PBEsol0 run on ZnSc2ZrN4 (space group I-4) (remark: without LO-TO splitting) finished: highest-frequency Γ mode without LO–TO splitting = 715 cm⁻¹
HSE06+D3(BJ) run on Pd5SnSe2 (space group I4/mmm) (remark: without LO-TO splitting) finished: highest-frequency Γ mode without LO–TO splitting = 241 cm⁻¹
PET-MAD-S 1.6 (machine-learned potential) run on Cd3Hg3Se2Te4 (space group Cm), [010] axis strained by +2.4%, remaining dimensions unchanged (remark: without LO-TO splitting) finished: highest-frequency Γ mode without LO–TO splitting = 162 cm⁻¹
DFT-r2SCAN run on InAl3N2As2 (space group P3m1), [1-100]–[11-20] shear strain: +2.4% (remark: without LO-TO splitting) finished: highest-frequency Γ mode without LO–TO splitting = 689 cm⁻¹
MACE-MPA-0 (machine-learned potential) run on YScGa2N4 (space group P4mm) (remark: without LO-TO splitting) finished: highest-frequency Γ mode without LO–TO splitting = 685 cm⁻¹
DFT-PBEsol run on ScPd5Al4 (space group P4/mmm) (remark: without LO-TO splitting) finished: highest-frequency Γ mode without LO–TO splitting = 329 cm⁻¹
DFT-PBEsol run on rhombohedral BaBiO3 (space group R-3), +3.38% shear strain between [1-100] and [0001] (remark: doubtful: the cells may differ in a second way, such as a distortion that only some of them made, so their differences needn't come from the stated change; without LO-TO splitting) finished: highest-frequency Γ mode without LO–TO splitting = 482 cm⁻¹ [measured: unstrained BaBiO3 (breathing-distorted perovskite, C2/m): highest zone-centre phonon = 565 cm⁻¹ (Raman scattering)]
DFT (LDA) run on Sr2CdO3 (space group I4/mmm) (remark: without LO-TO splitting) finished: highest-frequency Γ mode without LO–TO splitting = 505 cm⁻¹
DFT (LDA) run on ZnZrNi2 (space group P4/mmm) (remark: without LO-TO splitting) finished: highest-frequency Γ mode without LO–TO splitting = 221 cm⁻¹
MACE-MPA-0 (machine-learned potential) run on Mg2CdZnS4 (space group Cm) (remark: without LO-TO splitting) finished: highest-frequency Γ mode without LO–TO splitting = 333 cm⁻¹
PET-OMat-S (machine-learned potential) run on Zr3Pd (space group Pm-3n) (remark: without LO-TO splitting) finished: highest-frequency Γ mode without LO–TO splitting = 218 cm⁻¹
PET-OMat-S (machine-learned potential) run on Hg3CdSe4 (space group R3m), on the lattice of Hg3ZnSe4 (remark: without LO-TO splitting) finished: highest-frequency Γ mode without LO–TO splitting = 186 cm⁻¹
DFT-PBEsol run on LiBa4CuC2O10 (space group I-42m), +0.75% uniaxial strain along [100] (remark: without LO-TO splitting) finished: highest-frequency Γ mode without LO–TO splitting = 1441 cm⁻¹
DFT-r2SCAN run on Mg2ZnCdTe4 (space group Pm), biaxially strained by +1.2% in the (001) plane (remark: without LO-TO splitting) finished: highest-frequency Γ mode without LO–TO splitting = 256 cm⁻¹
SevenNet-0 (machine-learned potential) run on bismuth(III) sulfide (space group R-3c) (remark: without LO-TO splitting) finished: highest-frequency Γ mode without LO–TO splitting = 292 cm⁻¹
DFT-HSE06 run on ordered W1.5Mo0.5Ru (space group P4/mmm) (remark: without LO-TO splitting) finished: highest-frequency Γ mode without LO–TO splitting = 251 cm⁻¹
PET-OMat-S (machine-learned potential) run on Lu6In3PN2 (space group C2/m) (remark: without LO-TO splitting) finished: highest-frequency Γ mode without LO–TO splitting = 393 cm⁻¹
r2SCAN+rVV10 run on SnGeBi2Te5 (space group R3m), +1.6% [1-100] uniaxial strain (remark: without LO-TO splitting) finished: highest-frequency Γ mode without LO–TO splitting = 172 cm⁻¹
DFT-PBEsol run on KTe (space group Pbam) (remark: without LO-TO splitting) finished: highest-frequency Γ mode without LO–TO splitting = 149 cm⁻¹
DFT-r2SCAN run on Bi2CrInO6 (space group R3) (remark: without LO-TO splitting) finished: highest-frequency Γ mode without LO–TO splitting = 662 cm⁻¹
DFT-PBEsol run on InAl4As3Bi2 (space group Imm2) (remark: without LO-TO splitting) finished: highest-frequency Γ mode without LO–TO splitting = 339 cm⁻¹
DFT-HSE06 run on CsCl-type MnRh (remark: without LO-TO splitting) finished: highest-frequency Γ mode without LO–TO splitting = 218 cm⁻¹
DFT (LDA) run on LaAsO3 (space group R3m) (remark: without LO-TO splitting) finished: highest-frequency Γ mode without LO–TO splitting = 741 cm⁻¹
DFT-PBEsol run on In5P3AsSb (space group Cm), +2.25% biaxial strain in the (001) plane, other dimensions held (remark: without LO-TO splitting) finished: highest-frequency Γ mode without LO–TO splitting = 301 cm⁻¹
DFT-HSE06 run on V4Mo (space group R-3m), under 12 GPa (remark: doubtful: the k-mesh, or the interpolation on it, may be too coarse; without LO-TO splitting) finished: highest-frequency Γ mode without LO–TO splitting = 293 cm⁻¹
rVV10 run on InSiTe3 (space group P-31m), +0.8% biaxial strain in the (0001) plane (remark: without LO-TO splitting) finished: highest-frequency Γ mode without LO–TO splitting = 454 cm⁻¹
DFT-HSE06 run on ordered Cd0.5Hg0.5S (space group I-42d), +1.5% (100) biaxial strain, out-of-plane dimension fixed (remark: without LO-TO splitting) finished: highest-frequency Γ mode without LO–TO splitting = 273 cm⁻¹
MACE-MPA-0 (machine-learned potential) run on CuIn2AsSe2 (space group I-4m2), +3% (001) biaxial strain, out-of-plane dimension fixed (remark: without LO-TO splitting) finished: highest-frequency Γ mode without LO–TO splitting = 199 cm⁻¹
DFT-r2SCAN run on AuPd (space group I4_1/amd) (remark: without LO-TO splitting) finished: highest-frequency Γ mode without LO–TO splitting = 180 cm⁻¹
HSE06+D3 run on AsCl2Br (space group P1), under 8 GPa (remark: without LO-TO splitting) finished: highest-frequency Γ mode without LO–TO splitting = 370 cm⁻¹
PET-OMAD-S (machine-learned potential) run on Li2Be2PAs (space group P4mm) (remark: without LO-TO splitting) finished: highest-frequency Γ mode without LO–TO splitting = 586 cm⁻¹
PET-OMat-S+D3(BJ) (machine-learned potential) run on Al2Te5 (space group Cmc2_1) (remark: without LO-TO splitting) finished: highest-frequency Γ mode without LO–TO splitting = 375 cm⁻¹